Computed values

hybrid DFT (HSE06) run on CaF6MnRb2 (Fm-3m) finished: calculated minimum direct band gap = 5.38 eV
r2SCAN+rVV10 run on Cs3F4Fe3O4 (P-4) finished: crystal density = 3.99 g/cm3, energy relative to competing phases = 115 meV per atom, energy of cohesion = 4.54 eV/atom
DFT (r2SCAN) run on Ba5(O2)4(OH)2 (P1) finished: E_f = -2.01 eV/atom
r2SCAN+rVV10 run on β-CN2Sr finished: volume per atom = 17.0 A^3/atom [measured: volume = 17.12 Å³/atom (293 K, diffraction)]
DFT-PBE run on InO3Y (P6_3/mmc) finished: calculated band gap E_g = 2.01 eV [measured: InO3Y (P63cm): band gap = 3.8 eV (powder, diffuse reflectance edge)]
G0W0 from r2SCAN run on La3NSe3 (Pnma), gap: G0W0, wavelength: 589, thickness: 500 finished: calculated G0W0 band gap to which the spectrum is shifted = 2.26 eV
hybrid DFT (HSE06) run on BaF7HgLu (I4mm) finished: calculated minimum direct band gap = 4.90 eV
hybrid DFT (HSE06) run on Cl6IOV (P-1) finished: calculated band gap E_g = 2.53 eV
DFT (r2SCAN) run on Ni3Sb2Te2 (Cm) finished: E_f = -0.21 eV/atom
DFT (r2SCAN) run on GeLi2S4Zn (Pc) finished: crystal density = 2.90 g/cm3, energy relative to competing phases = -24 meV per atom, energy of cohesion = 3.58 eV/atom [measured: GeLi2S4Zn (α, orthorhombic): density = 2.922 g/cm³ (X-ray density)]
DFT (r2SCAN) run on BeCCaF2O3 (Pm), no spin finished: calculated minimum direct band gap = 6.76 eV
DFT-PBE run on LiMnO4Sn (Imma) finished: net spin moment = 0.00 μB/atom
r2SCAN+rVV10 run on F3N3SbTh3 (R3m) finished: crystal density = 8.35 g/cm3, energy of cohesion = 6.70 eV/atom
r2SCAN+rVV10 run on TaO2F (P3121) finished: volume per atom = 14.8 A^3/atom
r2SCAN+U run on MnO6ReSr2 double perovskite finished: crystal density = 6.65 g/cm3, energy relative to competing phases = -25 meV per atom, Fermi-level density of states = 0.22 per eV per atom
DFT (r2SCAN) run on AlBr2LiSe (Cc), gap: HSE06, wavelength: 589, thickness: 500 finished: calculated E_P at the smallest direct gap = 0.86 eV
diffusion Monte Carlo on cohesion (with LDA's fixed nodes) run on HScSe (P-6m2) finished: diffusion Monte Carlo cohesive energy = 4.33 eV/atom
DFT (LDA) run on rock salt LaSb (Fm-3m), compare: elements finished: LDA equilibrium volume = 32.78 A^3/atom, LDA-calculated formation enthalpy ΔH_f at 0 K = -1.258 eV/atom [measured: volume = 34.17 Å³/atom (diffraction), formation enthalpy = -261.1 kJ/mol, or -1.353 eV/atom (300 K, direct-reaction isoperibol calorimetry)]
r2SCAN+U run on BaCrF4 (C2/m) finished: calculated band gap E_g = 3.19 eV
DFT (r2SCAN) run on NaMn2Cl6 (C2) finished: crystal density = 2.93 g/cm3, energy relative to competing phases = 64 meV per atom, energy of cohesion = 3.25 eV/atom, Fermi-level density of states = 0.18 per eV per atom
DFT (r2SCAN) run on AlLiO2 (C2/m) finished: calculated minimum direct band gap = 7.29 eV
DFT (r2SCAN) run on O6V2Zn (P-1) finished: net spin moment = 0.00 μB/atom
r2SCAN+U run on Fe2Na5O10Tl3 (C2/m) finished: volume per atom = 12.4 A^3/atom
r2SCAN+rVV10 run on CuFeBr4 (P-42c) finished: E_f = -0.61 eV/atom
DFT (r2SCAN) run on NiO6PrTe (P-31c) (remark: 4f moments left out; the magnetic order is undecided) finished: maximum atomic magnetic moment μ_max = 0.85 μB, net magnetization = 0.00 T, magnetic energy difference ΔE = E_other − E_FM (lowest-energy other order) = 0.0 meV per magnetic atom
PBE0 run on Li2LuO4Sc (I-4m2) finished: volume per atom = 11.1 A^3/atom
DFT-PBE run on HNaS (P2_1/m) finished: volume per atom = 17.6 A^3/atom
DFT (r2SCAN) run on Sm2SbN (P4/nmm) (remark: 4f levels left out) finished: calculated band gap E_g = 0.00 eV
DFT-PBE run on InPt2Y2 (P4/mbm) finished: crystal density = 10.15 g/cm3, energy of cohesion = 5.44 eV/atom, Fermi-level density of states = 0.64 per eV per atom
r2SCAN+rVV10 run on CW (Fm-3m) finished: net spin moment = 0.00 μB/atom
r2SCAN+rVV10 run on Tl4PbSe3 (P4/ncc) finished: volume per atom = 28.8 A^3/atom
DFT-PBE run on CoCsF4 (P4/mmm) finished: maximum atomic magnetic moment μ_max = 2.85 μB, net magnetization = 0.00 T, magnetic energy difference ΔE = E_other − E_FM (lowest-energy other order) = -208 meV per magnetic atom